Crystal  Space group  Theory  Volume [Å³ per atom]  lab value
FeLuSi  Pnma  DFT (r2SCAN)  17  -
SnCoNiO5  Cc  r2SCAN+U+rVV10  11  -
NiSe  P21/c  DFT (r2SCAN)  17  NiSe (P63/mmc): volume 15.51 Å³/atom (diffraction)
CuS  R-3m  r2SCAN+rVV10  17  CuS (P63/mmc): volume 16.97 Å³/atom (diffraction)
AuCuSe  Cmme  r2SCAN+rVV10  20  -
NiBa2Ge2P5  P4/nmm  DFT (r2SCAN)  22  -
YMoAlC  Pnma  DFT (r2SCAN)  16  -
HfTe2O5F2  Cmme  HSE06+D3  16  -